Calculated properties

- GeSi$_3$Sn$_2$ [I$\bar{4}$m2]: PBEsol on HSE06 bands+SOC (remark: doubtful) electron mobility averaged over all directions at room temperature 5325 cm²/(V s), basal-plane electron mobility at room temperature 6288 cm²/(V s), electron mobility along the c axis at room temperature 3400 cm²/(V s), electron mobility μ$_n$ (avg. in strained plane, T = 300 K) 6288 cm²/(V s), out-of-plane electron mobility at room temperature under in-plane strain 3400 cm²/(V s)
- Nb-Pt-Ga compound NbPtGa [F$\bar{4}$3m]: PBEsol on HSE06 bands+SOC electron mobility averaged over all directions at room temperature 1402 cm²/(V s), hole mobility μ$_h$ at room temperature (averaged over directions) 967.6 cm²/(V s)
- ordered Si$_{0.5}$Ge$_{0.5}$ [P$\bar{6}$m2], at a pressure of 1.5 GPa: PBEsol on HSE06 bands+SOC (remark: doubtful) electron mobility averaged over all directions at room temperature 225.9 cm²/(V s), basal-plane electron mobility at room temperature 253.6 cm²/(V s), electron mobility along the c axis at room temperature 170.6 cm²/(V s), hole mobility μ$_h$ at room temperature (averaged over directions) 5241 cm²/(V s), basal-plane hole mobility at room temperature 6719 cm²/(V s)
- wurtzite aluminum arsenide [P6$_3$mc], under uniaxial strain of -3.6% in the [0001] direction: PBEsol on HSE06 bands+SOC electron mobility averaged over all directions at room temperature 513.1 cm²/(V s), μ$_n$ (∥ stress, 300 K) 161.7 cm²/(V s), electron mobility μ$_e$ at room temperature averaged over directions normal to the stress axis 688.9 cm²/(V s), hole mobility μ$_h$ at room temperature (averaged over directions) 375.4 cm²/(V s); vs experimental value: unstrained AlAs (cubic, F-43m): electron mobility 180 cm²/(V s) (300 K); unstrained AlAs (zincblende, F-43m): hole mobility 100 cm²/(V s)
- Zr2Pt2PbSi [R3m]: PBEsol on HSE06 bands+SOC electron mobility averaged over all directions at room temperature 67.35 cm²/(V s), basal-plane electron mobility at room temperature 67.93 cm²/(V s), electron mobility along the c axis at room temperature 66.19 cm²/(V s), hole mobility μ$_h$ at room temperature (averaged over directions) 170.3 cm²/(V s), basal-plane hole mobility at room temperature 223.6 cm²/(V s), hole mobility along the c axis at room temperature 63.75 cm²/(V s)
- CaSe$_2$ (calcium selenide) [I4/mcm]: PBEsol on HSE06 bands+SOC electron mobility averaged over all directions at room temperature 38.81 cm²/(V s), basal-plane electron mobility at room temperature 52.85 cm²/(V s), electron mobility along the c axis at room temperature 10.74 cm²/(V s), hole mobility μ$_h$ at room temperature (averaged over directions) 87.58 cm²/(V s), basal-plane hole mobility at room temperature 116.3 cm²/(V s), hole mobility along the c axis at room temperature 30.07 cm²/(V s)
- silicon phosphide [P$\bar{3}$m1], under biaxial strain of -1% in the (0001) plane: PBEsol on HSE06 bands+SOC electron mobility averaged over all directions at room temperature 203.8 cm²/(V s), electron mobility μ$_n$ (avg. in strained plane, T = 300 K) 185.1 cm²/(V s), out-of-plane electron mobility at room temperature under in-plane strain 241.1 cm²/(V s), hole mobility μ$_h$ at room temperature (averaged over directions) 193.4 cm²/(V s), in-plane averaged hole mobility μ$_h$ (strained plane, T = 300 K) 62.39 cm²/(V s), hole drift mobility perpendicular to the plane of strain (T = 300 K) 455.4 cm²/(V s)
- Ba$_2$AgSb (barium silver antimonide) [Fm$\bar{3}$m]: PBEsol on HSE06 bands+SOC electron mobility averaged over all directions at room temperature 476.0 cm²/(V s), hole mobility μ$_h$ at room temperature (averaged over directions) 234.9 cm²/(V s)
- ordered Sn$_{0.5}$Ge$_{0.5}$O$_2$ [I$\bar{4}$m2], under biaxial strain of -2.4% in the (001) plane: PBEsol on HSE06 bands+SOC electron mobility averaged over all directions at room temperature 291.1 cm²/(V s), electron mobility μ$_n$ (avg. in strained plane, T = 300 K) 279.6 cm²/(V s), out-of-plane electron mobility at room temperature under in-plane strain 313.9 cm²/(V s)
- zinc-blende aluminum phosphide [F$\bar{4}$3m]: PBEsol on HSE06 bands+SOC electron mobility averaged over all directions at room temperature 551.3 cm²/(V s), electron mobility μ$_n$ (avg. in strained plane, T = 300 K) 551.3 cm²/(V s), out-of-plane electron mobility at room temperature under in-plane strain 551.3 cm²/(V s), hole mobility μ$_h$ at room temperature (averaged over directions) 103.4 cm²/(V s), in-plane averaged hole mobility μ$_h$ (strained plane, T = 300 K) 103.4 cm²/(V s), hole drift mobility perpendicular to the plane of strain (T = 300 K) 103.4 cm²/(V s); vs experimental value: electron mobility 80 cm²/(V s) (295 K, Hall mobility)
- ordered In$_{0.5}$Ga$_{0.5}$P [P3m1], at a pressure of 1.5 GPa: PBEsol on HSE06 bands+SOC electron mobility averaged over all directions at room temperature 2106 cm²/(V s), basal-plane electron mobility at room temperature 2357 cm²/(V s), electron mobility along the c axis at room temperature 1604 cm²/(V s), hole mobility μ$_h$ at room temperature (averaged over directions) 189.6 cm²/(V s), basal-plane hole mobility at room temperature 224.6 cm²/(V s), hole mobility along the c axis at room temperature 119.4 cm²/(V s); vs experimental value: In0.5Ga0.5P (alloy, F-43m): electron mobility 3000 cm²/(V s) (2e+15 carriers per cm³, 300 K, n-type, undoped), electron mobility 3000 cm²/(V s) (2e+15 carriers per cm³, 300 K, undoped, n-type), hole mobility 40 cm²/(V s) (1e+18 carriers per cm³, 300 K, p-type, Zn-doped)
- CdMgSTe [Pmm2], under biaxial strain of -4.5% in the (001) plane: PBEsol on HSE06 bands+SOC (remark: doubtful) electron mobility averaged over all directions at room temperature 330.2 cm²/(V s), electron mobility μ$_n$ (avg. in strained plane, T = 300 K) 316.9 cm²/(V s), out-of-plane electron mobility at room temperature under in-plane strain 356.7 cm²/(V s), hole mobility μ$_h$ at room temperature (averaged over directions) 32.68 cm²/(V s), in-plane averaged hole mobility μ$_h$ (strained plane, T = 300 K) 45.76 cm²/(V s), hole drift mobility perpendicular to the plane of strain (T = 300 K) 6.538 cm²/(V s)
- InAlO$_3$ (indium aluminum oxide) [R3m]: PBEsol on HSE06 bands+SOC electron mobility averaged over all directions at room temperature 315.8 cm²/(V s), basal-plane electron mobility at room temperature 329.7 cm²/(V s), electron mobility along the c axis at room temperature 288.0 cm²/(V s), electron mobility μ$_n$ (avg. in strained plane, T = 300 K) 308.9 cm²/(V s), out-of-plane electron mobility at room temperature under in-plane strain 329.7 cm²/(V s)
- InAl$_2$P$_3$ (indium aluminum phosphide) [P3m1], under biaxial strain of -0.5% in the (0001) plane: PBEsol on HSE06 bands+SOC electron mobility averaged over all directions at room temperature 337.4 cm²/(V s), electron mobility μ$_n$ (avg. in strained plane, T = 300 K) 337.9 cm²/(V s), out-of-plane electron mobility at room temperature under in-plane strain 336.4 cm²/(V s), hole mobility μ$_h$ at room temperature (averaged over directions) 109.4 cm²/(V s), in-plane averaged hole mobility μ$_h$ (strained plane, T = 300 K) 154.9 cm²/(V s), hole drift mobility perpendicular to the plane of strain (T = 300 K) 18.42 cm²/(V s)
- chalcopyrite silver indium sulfide [I$\bar{4}$2d], under biaxial strain of -3% in the (001) plane: PBEsol on HSE06 bands+SOC electron mobility averaged over all directions at room temperature 530.1 cm²/(V s), electron mobility μ$_n$ (avg. in strained plane, T = 300 K) 529.6 cm²/(V s), out-of-plane electron mobility at room temperature under in-plane strain 531.0 cm²/(V s), hole mobility μ$_h$ at room temperature (averaged over directions) 25.05 cm²/(V s), in-plane averaged hole mobility μ$_h$ (strained plane, T = 300 K) 24.51 cm²/(V s), hole drift mobility perpendicular to the plane of strain (T = 300 K) 26.13 cm²/(V s); vs experimental value: AgInS2 (I-42d): electron mobility 150 cm²/(V s) (single crystal, 4e+15 carriers per cm³, n-type, annealed under S or Se deficiency)
- Ge$_2$Si [I4$_1$/amd], under biaxial strain of -1% in the (110) plane: PBEsol on HSE06 bands+SOC (remark: doubtful) electron mobility averaged over all directions at room temperature 1104 cm²/(V s), electron mobility μ$_n$ (avg. in strained plane, T = 300 K) 870.5 cm²/(V s), out-of-plane electron mobility at room temperature under in-plane strain 1571 cm²/(V s), hole drift mobility perpendicular to the plane of strain (T = 300 K) 3000 cm²/(V s)
- B1 aluminum nitride, under uniaxial strain of +0.8% in the [111] direction: PBEsol on HSE06 bands+SOC electron mobility averaged over all directions at room temperature 779.8 cm²/(V s), μ$_n$ (∥ stress, 300 K) 885.5 cm²/(V s), electron mobility μ$_e$ at room temperature averaged over directions normal to the stress axis 727.0 cm²/(V s), hole mobility μ$_h$ at room temperature (averaged over directions) 87.94 cm²/(V s), 300 K mobility of holes in the loading direction 34.02 cm²/(V s), 300 K mobility of holes averaged over directions perpendicular to the stress 114.9 cm²/(V s); vs experimental value: unstrained AlN (P63mc): electron mobility 426 cm²/(V s); unstrained AlN (wurtzite, P63mc): hole mobility 14 cm²/(V s) (300 K, intrinsic)
- NbRhSn half-Heusler, under uniaxial strain of +0.75% in the [111] direction: PBEsol on HSE06 bands+SOC electron mobility averaged over all directions at room temperature 697.2 cm²/(V s), μ$_n$ (∥ stress, 300 K) 709.2 cm²/(V s), electron mobility μ$_e$ at room temperature averaged over directions normal to the stress axis 691.2 cm²/(V s)
- gamma-InSe [R3m]: PBEsol on HSE06 bands+SOC electron mobility averaged over all directions at room temperature 1029 cm²/(V s), basal-plane electron mobility at room temperature 864.2 cm²/(V s), electron mobility along the c axis at room temperature 1359 cm²/(V s), hole mobility μ$_h$ at room temperature (averaged over directions) 124.6 cm²/(V s), basal-plane hole mobility at room temperature 40.44 cm²/(V s), hole mobility along the c axis at room temperature 292.9 cm²/(V s); vs experimental value: electron mobility 1390 cm²/(V s) (3.2e+14 carriers per cm³, in the basal plane, 295 K, Hall mobility, Hall effect); InSe (phase not stated): hole mobility 5 cm²/(V s)
- ordered Sn$_{0.25}$Si$_{0.25}$Ge$_{0.5}$ [P$\bar{4}$m2], under biaxial strain of -1.5% in the (001) plane: PBEsol on HSE06 bands+SOC electron mobility averaged over all directions at room temperature 2131 cm²/(V s), electron mobility μ$_n$ (avg. in strained plane, T = 300 K) 1933 cm²/(V s), out-of-plane electron mobility at room temperature under in-plane strain 2527 cm²/(V s), in-plane averaged hole mobility μ$_h$ (strained plane, T = 300 K) 4002 cm²/(V s)
- K$_2$PdH$_2$ (potassium palladium hydride) [I4/mmm]: PBEsol on HSE06 bands+SOC electron mobility averaged over all directions at room temperature 57.92 cm²/(V s), basal-plane electron mobility at room temperature 74.44 cm²/(V s), electron mobility along the c axis at room temperature 24.89 cm²/(V s)
- chalcopyrite Ga$_{0.5}$Al$_{0.5}$N, under biaxial strain of +1.6% in the (100) plane: PBEsol on HSE06 bands+SOC electron mobility averaged over all directions at room temperature 1030 cm²/(V s), electron mobility μ$_n$ (avg. in strained plane, T = 300 K) 1021 cm²/(V s), out-of-plane electron mobility at room temperature under in-plane strain 1048 cm²/(V s); vs experimental value: Ga0.5Al0.5N (alloy, P63mc): electron mobility 33.6 cm²/(V s) (film, doped, 1.4e+18 carriers per cm³, 295 K, Hall mobility, van der Pauw Hall effect)
- C$_2$SiTi [R3m], at a pressure of 4.5 GPa: PBEsol on HSE06 bands+SOC (remark: doubtful) electron mobility averaged over all directions at room temperature 75.04 cm²/(V s), basal-plane electron mobility at room temperature 78.16 cm²/(V s), electron mobility along the c axis at room temperature 68.79 cm²/(V s)
- ordered Al$_{0.5}$Ga$_{0.5}$P [Pmn2$_1$]: PBEsol on HSE06 bands+SOC electron mobility averaged over all directions at room temperature 362.3 cm²/(V s), hole mobility μ$_h$ at room temperature (averaged over directions) 160.2 cm²/(V s)
- YSc$_2$InN$_4$ (yttrium scandium indium nitride) [P4/mmm]: PBEsol on HSE06 bands+SOC (remark: doubtful) electron mobility averaged over all directions at room temperature 1120 cm²/(V s), basal-plane electron mobility at room temperature 1151 cm²/(V s), electron mobility along the c axis at room temperature 1058 cm²/(V s), electron mobility μ$_n$ (avg. in strained plane, T = 300 K) 1151 cm²/(V s), out-of-plane electron mobility at room temperature under in-plane strain 1058 cm²/(V s), hole mobility μ$_h$ at room temperature (averaged over directions) 124.8 cm²/(V s)
- SnGeSi4 [P3m1], at 2 GPa: PBEsol on HSE06 bands+SOC (remark: doubtful) electron mobility averaged over all directions at room temperature 890.4 cm²/(V s), basal-plane electron mobility at room temperature 944.8 cm²/(V s), electron mobility along the c axis at room temperature 781.5 cm²/(V s), hole mobility μ$_h$ at room temperature (averaged over directions) 2287 cm²/(V s), basal-plane hole mobility at room temperature 3156 cm²/(V s), hole mobility along the c axis at room temperature 548.5 cm²/(V s)
- half-Heusler LiZnAs [F-43m], at 6 GPa: PBEsol on HSE06 bands+SOC electron mobility averaged over all directions at room temperature 315.4 cm²/(V s), hole mobility μ$_h$ at room temperature (averaged over directions) 305.9 cm²/(V s); vs experimental value: LiZnAs (F-43m): hole mobility 30 cm²/(V s) (1e+17 carriers per cm³, 295 K, Hall mobility, Hall effect); LiZnAs (F-43m) at ambient pressure: electron mobility 4.8 cm²/(V s)
- indium monosulfide [Pnnm], under biaxial strain of -1.2% in the (100) plane: PBEsol on HSE06 bands+SOC electron mobility averaged over all directions at room temperature 90.39 cm²/(V s), electron mobility μ$_n$ (avg. in strained plane, T = 300 K) 114.5 cm²/(V s), out-of-plane electron mobility at room temperature under in-plane strain 42.08 cm²/(V s), hole mobility μ$_h$ at room temperature (averaged over directions) 54.10 cm²/(V s), in-plane averaged hole mobility μ$_h$ (strained plane, T = 300 K) 41.59 cm²/(V s), hole drift mobility perpendicular to the plane of strain (T = 300 K) 79.11 cm²/(V s); vs experimental value: unstrained InS (Pnnm): electron mobility 50 cm²/(V s) (single crystal, 295 K, Hall mobility, Hall effect)
- AlBN$_2$ [P3m1]: PBEsol on HSE06 bands+SOC electron mobility averaged over all directions at room temperature 138.8 cm²/(V s), basal-plane electron mobility at room temperature 99.10 cm²/(V s), electron mobility along the c axis at room temperature 218.3 cm²/(V s)
- ordered Mg$_{0.75}$Zn$_{0.25}$O [P3m1], under uniaxial strain of -1% in the [0001] direction: PBEsol on HSE06 bands+SOC electron mobility averaged over all directions at room temperature 184.3 cm²/(V s), μ$_n$ (∥ stress, 300 K) 134.6 cm²/(V s), electron mobility μ$_e$ at room temperature averaged over directions normal to the stress axis 209.1 cm²/(V s)
- Al2BP2As [I-4m2], -1.6% biaxial strain in the (001) plane: PBEsol on HSE06 bands+SOC electron mobility averaged over all directions at room temperature 455.0 cm²/(V s), electron mobility μ$_n$ (avg. in strained plane, T = 300 K) 633.6 cm²/(V s), out-of-plane electron mobility at room temperature under in-plane strain 97.78 cm²/(V s), hole mobility μ$_h$ at room temperature (averaged over directions) 422.8 cm²/(V s), in-plane averaged hole mobility μ$_h$ (strained plane, T = 300 K) 442.9 cm²/(V s), hole drift mobility perpendicular to the plane of strain (T = 300 K) 382.7 cm²/(V s)
- BiP$_3$ (bismuth phosphide) [R3]: PBEsol on HSE06 bands+SOC electron mobility averaged over all directions at room temperature 47.58 cm²/(V s), basal-plane electron mobility at room temperature 39.58 cm²/(V s), electron mobility along the c axis at room temperature 63.60 cm²/(V s)